Simulation summary

Crystal  Space group  System  Method  Remark  Result  experiment
V₅Pd  C2/m, monoclinic  -  r²SCAN  -  shortest Pd nearest-neighbour distance 2.635 Å; maximum distance from Pd to its first-shell neighbors 3.042 Å  -
MnPtSn  F-43m  on the lattice of UPtSn  GGA-PBEsol  -  incompressibility 33 GPa  -
SrPd₂GaAl  I4̄m2, tetragonal  -  r²SCAN  -  calculated density 6.533 g/cc; ⟨d_NN⟩ 2.692 Å; a 4.254 Å; lattice constant c 11.16 Å; mean distance d_avg of the 5 nearest atoms from the Pd site 2.592 Å  -
Hf2TiSSe5  P3m1  -  rev-vdW-DF2  -  atomic volume 23.3 Å³/atom  -
ordered In₀.₂₅Ga₀.₂₅Al₀.₅P₀.₅Sb₀.₂₅As₀.₂₅  Cm, monoclinic  -  r²SCAN  -  atomic volume 24.3 Å³/atom  -
AlB₃P₃As  Cm, monoclinic  -  PET-OMat-S (machine-learned potential)  without LO-TO splitting  highest phonon wavenumber at q = 0 (without LO–TO splitting) 702 1/cm  -
Co₅Al₇  Amm2, orthorhombic  -  GGA-PBEsol  -  magnetic moment per atom 0.07 μ_B/atom  -
C6At6  P21/c  -  SCAN+rVV10  -  atomic volume 26.2 Å³/atom  -
Y6Bi5S  C2/m  -  PET-MAD-S 1.6 (machine-learned potential)  without LO-TO splitting  highest phonon wavenumber at q = 0 (without LO–TO splitting) 190 1/cm  -
TaS2  R3m  at 6 GPa  r2SCAN+D3(BJ)  -  a 3.266 Å; lattice constant c 17.20 Å; calculated density 7.681 g/cc; ⟨d_NN⟩ 2.442 Å; mean distance d_avg of the 3 nearest atoms from the S site 2.443 Å  TaS2 (3-layer polytype, R3m) at ambient pressure: a = 3.32, c = 17.94 Å (powder X-ray diffraction); TaS2 (hexagonal, P63/mmc) at ambient pressure: density 6.86 g/cm³
CSe₂  P4₂/mnm, tetragonal  at 3 GPa  HSE12+SOC  -  computed direct band gap 2.506 eV  -
Cs₂N₃Br  P4/mbm, tetragonal  -  TASK  -  computed E_gap 5.66 eV  -